Computed values

crystal, space group, case, method, remark, lattice thermal conductivity along the c axis at 300 K [W/(m K)], experimental value
tetragonal ordered HgSe₀.₂Te₀.₈, I-4, -, GGA-PBEsol, doubtful, 1.404, "HgSe0.2Te0.8 (alloy, zincblende, F-43m): thermal conductivity = 0.66 W/(m K) (polycrystal, 293 K, lattice part)"
rhombohedral ordered Hg₀.₅Zn₀.₅Se, R3m, -, r²SCAN, doubtful, 1.036, -
In7PAs6, R3m, -, GGA-PBEsol, doubtful, 18.20, -
tetragonal BInN₂, P-4m2, -, GGA-PBEsol, doubtful, 31.46, -
Ga3Al2Sb5, R3m, -, GGA-PBEsol, doubtful: two programs disagree under PBEsol, 25.60, -
trigonal ordered Ga₀.₅Al₀.₅As, P3m1, (0001)-plane biaxial strain: +1%, r²SCAN, doubtful: two programs disagree under PBEsol, 35.06, "unstrained Ga0.5Al0.5As (alloy, F-43m): thermal conductivity = 11 W/(m K) (alloy)"
InGa4Al2P7, R3m, -, r²SCAN, doubtful, 22.58, -
CaAl2Si2-type As₂BaCd₂, -, P = 2 GPa, r²SCAN, doubtful: two programs disagree under PBEsol, 3.709, "As2BaCd2 (P-3m1) at ambient pressure: thermal conductivity = 2.8 W/(m K) (polycrystal, 300 K, less the electrons' part)"
tetragonal AlAsBiIn, P-4m2, -, GGA-PBEsol, doubtful: two programs disagree under PBEsol, 2.232, -
rhombohedral tungsten disulphide, -, -, r²SCAN+D3(BJ), doubtful: two programs disagree under rev-vdW-DF2, 3.762, "WS2 (P63/mmc): thermal conductivity = 1.7 W/(m K) (along c, 295 K)"
rhombohedral Al₃Ga₂P₂Sb₃, R3m, -, r²SCAN, doubtful, 16.39, -
rhombohedral Cd₅S₃SeTe, R3m, -, GGA-PBEsol, doubtful, 2.090, -
tetragonal HfO₄Sn, I-4m2, -, r²SCAN, doubtful: two programs disagree under PBEsol, 12.46, -
rhombohedral ordered ZnSe₀.₄Te₀.₆, R3m, -, r²SCAN, doubtful, 7.285, -
MgHgZn2Se4, P3m1, -, r²SCAN, doubtful, 1.135, -
NaZnSb, P63/mmc, -, r²SCAN, doubtful, 0.430, "NaZnSb (P4/nmm): thermal conductivity = 1.5 W/(m K) (polycrystal, 100% dense, 295 K, less the electrons' part, total less Wiedemann-Franz part)"